First-principles data

DFT-PBEsol run on CrMnAs2 (Pmn2_1, no. 31), biaxially strained by +1% in the (100) plane finished: net magnetic moment μ = 0.75 Bohr magnetons per atom
DFT-r2SCAN run on Mn2V3AlS8 (R-3m) finished: net magnetic moment μ = 0.29 Bohr magnetons per atom
DFT-HSE06 run on Ti3VCrN5 (R3m, no. 160), biaxially strained by +2% in the (0001) plane finished: net magnetic moment μ = 0.37 Bohr magnetons per atom
r²SCAN-L run on Ni3Fe (P6_3/mmc, no. 194) finished: net magnetic moment μ = 1.23 Bohr magnetons per atom; vs experiment: Ni3Fe (Pm-3m): saturation moment per atom = 1.183 μB (magnetic induction)
WC run on nickelous oxide, 2D sheet finished: net magnetic moment μ = 0.53 Bohr magnetons per atom
PBEsol+SOC run on MnGa4 (Im-3m, no. 229) (remark: not the ground state) finished: net magnetic moment μ = 0.11 Bohr magnetons per atom
N12 run on chromium diarsenide (Pnn2, no. 34), pressure: 5 GPa finished: net magnetic moment μ = 0.00 Bohr magnetons per atom
PBE+U run on GdAu4In6 (Fddd, no. 70) finished: net magnetic moment μ = 0.00 Bohr magnetons per atom
DFT-PBEsol run on LaCo2GeSb (P4/nmm, no. 129), with the lattice vectors of LaAg2GeSb finished: net magnetic moment μ = 0.14 Bohr magnetons per atom
DFT-PBEsol run on Ce4IrSeS2 (P2/m, no. 10), with the lattice vectors of La4IrSeS2 finished: net magnetic moment μ = 0.44 Bohr magnetons per atom
HSE12 run on CuSnO2 (C2/m, no. 12), biaxially strained by -3% in the (010) plane finished: net magnetic moment μ = 0.00 Bohr magnetons per atom
DFT-PBEsol run on GdH3 (P63/mmc), +2% biaxial strain in the (0001) plane, other dimensions held finished: net magnetic moment μ = 1.75 Bohr magnetons per atom
WC run on Fe2Pt7 (P-31m, no. 162), ε_[0001] = +1%, uniaxial finished: net magnetic moment μ = 0.94 Bohr magnetons per atom
DFT-HSE06 run on Cu2Sb-type manganese aluminum germanide (P4/nmm, no. 129) finished: net magnetic moment μ = 1.19 Bohr magnetons per atom; vs experiment: saturation moment per atom = 0.567 μB (Cu2Sb type, spontaneous moment)
DFT-r2SCAN run on YUO4 (P4/mmm), +2.4% biaxial strain in the (001) plane finished: net magnetic moment μ = 0.17 Bohr magnetons per atom
r²SCAN+rVV10 run on 2H-VS2 (P63/mmc), +1.2% shear strain between [1-100] and [0001] finished: net magnetic moment μ = 0.32 Bohr magnetons per atom
DFT (LDA) run on IrNi6Cu (P4/mmm, no. 123) finished: net magnetic moment μ = 0.25 Bohr magnetons per atom
DFT-PBEsol run on Sr2HfMoO6 (Fm-3m, no. 225), with the lattice vectors of Ba2HfMoO6 (remark: doubtful: the cells may be in different spin or electronic states, so their differences needn't come from the stated change) finished: net magnetic moment μ = 0.12 Bohr magnetons per atom
PBEsol+SOC run on FePt6Ni (P4/mmm, no. 123), +2% (001) biaxial strain, out-of-plane dimension fixed finished: net magnetic moment μ = 0.60 Bohr magnetons per atom
DFT-PBEsol run on V3Pd7 (C2/m, no. 12), antiferromagnetic order between adjacent (010) planes finished: net magnetic moment μ = 0.00 Bohr magnetons per atom
DFT (LDA) run on Nb2Co4Pt3 (P-3m1, no. 164) finished: net magnetic moment μ = 0.22 Bohr magnetons per atom
DFT-PBEsol run on Cu2CrGeSe4 (I-42m), +1.5% biaxial strain in the (001) plane finished: net magnetic moment μ = 0.49 Bohr magnetons per atom
TM run on Ru5CoNi (R3m, no. 160) finished: net magnetic moment μ = 0.33 Bohr magnetons per atom
DFT-r2SCAN run on Co3PtCu (R3m) finished: net magnetic moment μ = 1.15 Bohr magnetons per atom